DFT results

Formula & Space group & Case & Functional & Result & expt. \\
\hline
Mn2Ir3Cu3 & P-4m2 & at 15 GPa & PBEsol & lattice constant a 3.633 Å; lattice constant c 7.273 Å; density 15.18 g/cm³; mean distance to the nearest neighbour 2.537 Å; mean distance from the Mn site to its 12 nearest neighbours 2.570 Å & - \\
cubic barium zirconium oxide & - & - & PBE & lattice constant a 4.236 Å; density 6.042 g/cm³; mean distance to the nearest neighbour 2.293 Å; shortest distance from Ba to its first shell of neighbours 2.995 Å; longest distance from Ba to its first shell of neighbours 2.995 Å & a = 4.193 Å (cubic perovskite), density = 6.26 g/cm³ (cubic, theoretical (X-ray) density) \\
Mo3ReS6Se2 & Cm & - & PBE+D3(BJ) & lattice constant a 25.06 Å; lattice constant b 3.159 Å; lattice constant c 5.511 Å; density 6.425 g/cm³; mean distance to the nearest neighbour 2.413 Å; β of the conventional cell 102.4 ° & - \\
Bi2Sb2S3Te3 & Cm & +1% biaxial strain parallel to (010) & PBE+D3(BJ) & lattice constant a 19.68 Å; lattice constant b 4.113 Å; lattice constant c 7.214 Å; density 6.538 g/cm³; mean distance to the nearest neighbour 2.827 Å; shortest distance from Sb to its first shell of neighbours 2.702 Å & - \\
Ba3ZrTi2O9 & Cmm2 & +1.6% biaxial strain parallel to (100) & r2SCAN & lattice constant a 5.670 Å; lattice constant b 17.44 Å; lattice constant c 4.238 Å; density 5.889 g/cm³; mean distance to the nearest neighbour 2.125 Å; shortest distance from Zr to its first shell of neighbours 2.093 Å & - \\
Cr2PtSe2Te4 & P3m1 & - & rev-vdW-DF2 & lattice constant a 3.847 Å; lattice constant c 16.68 Å; density 7.512 g/cm³; mean distance to the nearest neighbour 2.622 Å; shortest distance from Te to its first shell of neighbours 2.671 Å; longest distance from Te to its first shell of neighbours 2.724 Å & - \\
LiC & Immm & - & PBE & lattice constant a 3.626 Å; lattice constant b 4.829 Å; lattice constant c 5.366 Å; density 1.339 g/cm³; mean distance to the nearest neighbour 1.727 Å; shortest distance from Li to its first shell of neighbours 2.195 Å & a = 3.656, b = 4.834, c = 5.442 Å (single crystal, powder X-ray diffraction, on the paper's own axes), density = 1.3 g/cm³ (orthorhombic) \\
NaMnSiO4 & Pnma & - & PBE+U & lattice constant a 10.23 Å; lattice constant b 6.209 Å; lattice constant c 5.082 Å & - \\
Sr2Mn3In4Pb & P-4m2 & - & PBE & lattice constant a 4.608 Å; lattice constant c 12.60 Å & - \\
ZrMo3Te8 & Pm & -1.2% uniaxial strain along [001] & rVV10 & lattice constant a 6.660 Å; lattice constant b 3.597 Å; lattice constant c 13.58 Å; density 7.159 g/cm³; mean distance to the nearest neighbour 2.801 Å; shortest distance from Mo to its first shell of neighbours 2.741 Å & - \\
CaCdMnO4 & I4mm & - & PBEsol & lattice constant a 3.654 Å; lattice constant c 11.82 Å; density 5.708 g/cm³; mean distance to the nearest neighbour 1.972 Å & - \\
MoCrC2S2 & P2/m & - & PBEsol & lattice constant a 4.698 Å; lattice constant b 2.993 Å; lattice constant c 5.642 Å; density 5.059 g/cm³; mean distance to the nearest neighbour 2.031 Å; β of the conventional cell 102.3 ° & - \\
Ba2SbNbTe6 & P-3m1 & - & PBEsol & lattice constant a 7.539 Å; lattice constant c 6.800 Å; density 6.225 g/cm³; mean distance to the nearest neighbour 3.021 Å; shortest distance from Te to its first shell of neighbours 2.816 Å; longest distance from Te to its first shell of neighbours 2.953 Å & - \\
ordered W0.5Mo0.5S2 & Pm & +2.25% biaxial strain parallel to (001) & PBE+D3(BJ) & lattice constant a 5.589 Å; lattice constant b 3.226 Å; lattice constant c 6.227 Å; density 6.324 g/cm³; mean distance to the nearest neighbour 2.416 Å; shortest distance from Mo to its first shell of neighbours 2.417 Å & - \\
NaLiB2O4 & I-4 & at 6 GPa & PBE & lattice constant a 4.433 Å; lattice constant c 19.10 Å; density 3.067 g/cm³; mean distance to the nearest neighbour 1.640 Å; shortest distance from Na to its first shell of neighbours 2.152 Å; longest distance from Na to its first shell of neighbours 2.174 Å & - \\
MnFe2Pd4Ni5 & P4mm & - & PBEsol & lattice constant a 3.711 Å; lattice constant c 10.69 Å; density 9.992 g/cm³; mean distance to the nearest neighbour 2.532 Å; shortest distance from Fe to its first shell of neighbours 2.426 Å; longest distance from Fe to its first shell of neighbours 2.639 Å & - \\